Compound; Symmetry; Case; experimental value; Functional; Remark; Result
HfTa₂NbC₄; Cmmm; +3% [100] uniaxial strain; -; DFT (PBEsol); -; density of states within about 0.2 eV of the Fermi energy 0.305 states/eV per atom
BaSrHfGeO₆; F4̄3m; -; -; r2SCAN meta-GGA; -; computed lowest direct band-gap energy E_dir 4.999 eV
HfZrSi2O8; I-4; +2% uniaxial strain along [001]; -; PET-MAD-S 1.6 (machine-learned potential); -; "strain energy 3.174 meV per atom; uniaxial stress (+ tensile, − compressive) 5.013 GPa"
lanarkite-type lead oxymolybdate; -; +1% [010] uniaxial strain; -; LAK; -; average electron effective mass 1.07 m0
Fe₃Co₄; R3̄m; -; -; optB88-vdW; doubtful: it includes the strain energy of another functional's geometry; formation energy from the elements 0.2 eV/atom
NaYSeTe; R3m; -; -; DFT (PBE); -; "density 4.571 g/cm3; average nearest-neighbor distance 2.996 angstrom; unit-cell edge length a 4.275 angstrom; c 21.92 angstrom; ⟨d⟩ from the Y site to its 6 NNs 2.990 angstrom"
ordered Hf₀.₅Ti₀.₅O₂; Pmc2₁; -; -; GLLB-SC; -; orientationally averaged effective hole mass (harmonic average) 4.521 m0
Ca₂ZrSnO₆; Amm2; -; -; MACE-MPA-0 (machine-learned potential); -; average volume per atom 15 A^3/atom
Sn4S7Se; P3m1; +2.4% biaxial strain in the (0001) plane; -; HSE06@PBE; -; computed lowest direct band-gap energy E_dir 1.726 eV
ordered Sn₀.₈₇₅Si₀.₁₂₅; P3m1; biaxially strained by -1.5% in the (0001) plane; -; DFT (PBEsol); -; computed VBM–CBM gap 0.0 eV
WC-type niobium(III) nitride; P6̄m2; -; -; r2SCAN meta-GGA; -; "density of states within about 0.2 eV of the Fermi energy 0.085 states/eV per atom; energy relative to the rock-salt phase -229.9 meV per atom"
BaCaSb4; Pm; -2% biaxial strain in the (100) plane; -; DFT (PBEsol); -; "longest Sb–X distance (X = first-shell neighbor) 3.577 angstrom; perpendicular strain ε⊥ along the (100) normal 2.050 %"
Li₂SnN₂; P3̄m1; +1.5% [0001] uniaxial strain; -; TPSS; -; computed lowest direct band-gap energy E_dir 2.055 eV
CdAl; R3̄m; -; -; r2SCAN meta-GGA; -; density of states within about 0.2 eV of the Fermi energy 0.304 states/eV per atom
TiSiC₂; R3m; +1.6% [112̄0] uniaxial strain; -; DFT (PBEsol); -; computed lowest direct band-gap energy E_dir 1.364 eV
VMoS₂Se₂; P6̄m2; under 1.5 GPa; -; DFT (PBE); -; computed VBM–CBM gap 0.0 eV
MgSnGe₂N₄; Cm; under 20 GPa; -; r2SCAN meta-GGA; -; "longest Mg–X distance (X = first-shell neighbor) 2.109 angstrom; change in cell volume -12.78 %"
La₂Ru₃Fe₃Si₄; P2/m; -; -; WC; -; "density of states within about 0.4 eV of the Fermi energy 0.845 states/eV per atom; DOS spin polarization near EF -41.11 %; highest spin magnetic moment among all atomic sites 1.350 Bohr magnetons"
cubic BaTiO3; Pm-3m; +1.2% biaxial strain in the (001) plane; BaTiO3 (P4mm): electron mass 6.5 m_e (n-type); SCAN; -; average electron effective mass 0.65 m0
Hf2S2SeTe; P3m1; -; -; PBE+D3(BJ); -; "unit-cell edge length a 3.603 angstrom; c 12.72 angstrom; density 7.286 g/cm3; average nearest-neighbor distance 2.631 angstrom; smallest first-neighbour distance of sulfur 2.519 angstrom; longest S–X distance (X = first-shell neighbor) 2.566 angstrom"
bcc wolfram; -; -; volume 15.85 Å³/atom (298 K, diffraction); revPBE; -; average volume per atom 16 A^3/atom
LiAgCl₂; R3̄m; +1.6% strain along the [11̄00] axis, no transverse cell relaxation; -; optB88-vdW; -; "strain energy 0.743 meV per atom; uniaxial stress (+ tensile, − compressive) 0.758 GPa"
Nb3Mo3Co7; R3m; -; -; r2SCAN meta-GGA; -; average volume per atom 13 A^3/atom
MoReS₄; -; two-dimensional (2D) nanosheet, +3% equibiaxial in-plane strain; -; PET-OMAD-S (machine-learned potential); -; "strain energy 19.02 meV per atom; avg. in-plane σ2D (tension > 0) 3.475 N/m"